Computed values

- EuFe2P2 (I4/mmm): DFT (r2SCAN) magnetic polarization J 0.00 T, absolute DOS spin polarization at EF 0.0 %, ferromagnetic stabilization energy relative to the lowest competing magnetic order -57 meV per magnetic atom; vs experiment: saturation moment per atom = 1.34 μB (ThCr2Si2-type, powder, 2 K, magnetization vs field)